First-principles data

crystal & space group & functional & average volume per atom [Å³/atom] & experiment \\
\hline
NbSi2 & Cmcm & SG4 & 14.7 & NbSi2 (P6222): volume 14.60 Å³/atom (diffraction) \\